As1 Cr1 Se4 (C2/m, monoclinic), spin spiral with a rotation angle of 120° by hybrid DFT (HSE06) => net moment 0.00 μB/atom
Ga2AlPAs2 (Imm2) by HSEsol (remark: doubtful) => mean electron mass 0.34 m_e
Cr1 N1 V1 (P-31m, trigonal) by hybrid DFT (HSE06) => computed band gap 0.00 eV
rock-salt YN (Fm-3m) by PET-MAD-S 1.6 (machine-learned potential) => longitudinal speed of sound in a polycrystal 7.310 km/s, transverse speed of sound in a polycrystal 4.558 km/s, elastic Debye temperature 609.4 K
Ba1 Nb4 O12 Sr1 (P2/m, monoclinic), (100)-plane biaxial strain: +1.2% by DFT (r2SCAN) => longest distance from Nb to its first shell of neighbours 2.225 Å, strain normal to the (100) plane -1.338 %
Co1 Cu1 Nb1 Rh1 (F-43m, cubic) by r2SCAN-L => volume 13.5 Å³/atom
Y4Zn2Al (R-3m) by DFT (r2SCAN) => energy of formation -0.26 eV/atom
RbAuCl4 (P21/c) by DFT (LDA) => volume 26.5 Å³/atom; vs lab value: RbAuCl4 (C2/c): volume = 29.33 Å³/atom (diffraction)